Crystal & Symmetry & Case & Functional & Remark & Result & measured \\
\hline
tetragonal AgZrHf & P4/mmm, No. 123 & (110) facet, d$_{slab}$ = 9.0 Å & hybrid DFT (HSE06) & - & work function Φ 3.83 eV & - \\
orthorhombic Fe$_3$Sr$_2$O$_3$Se$_2$ & Pbam, No. 55 & - & DFT (r2SCAN) & - & unit-cell edge length a 7.633 Å; unit-cell edge length b 10.32 Å; cell length c 4.011 Å & a = 7.812, b = 10.238, c = 3.994 Å (298 K, synchrotron powder X-ray diffraction, on the paper's own axes) \\
monoclinic InAgTeSe & P2$_1$, No. 4 & - & DFT (PBEsol) & - & cell volume per atom 30.2 Å³/atom & - \\
hexagonal In$_3$CoSc$_3$Ge$_2$ & P$\bar{6}$2m, No. 189 & (10$\bar{1}$0) facet, d$_{slab}$ = 6.1 Å & SevenNet-0 (machine-learned potential) & - & surface formation energy 0.85 J m-2 & - \\
tetragonal IrBa$_2$O$_4$ & P4/mmm, No. 123 & S$_{\mathrm{O}}$, site fraction 1/16 & TASK & not the ground state & net spin magnetic moment per cell 12 μB; largest single-site spin moment (m$_{max}$) 1.756 μB & - \\
orthorhombic PbCaSr & Pnma, No. 62 & Sn$_{\mathrm{Pb}}$, site fraction 1/8 & hybrid DFT (HSE06) & doubtful: it includes the strain energy of another functional's geometry & energy of substitution -0.16 eV & - \\
monoclinic Ga$_6$Ag$_5$Mg & C2/m, No. 12 & (010) facet, d$_{slab}$ = 4.4 Å & hybrid DFT (HSE06) & doubtful & electronic density of states near the Fermi level (within about 0.2 eV) 0.442 states/eV per atom & - \\
orthorhombic BiPbFr & Imm2, No. 44 & (010) facet, d$_{slab}$ = 10.8 Å & DFT (PBEsol) & - & E$_{vac}$ − E$_{VBM}$ 3.37 eV & - \\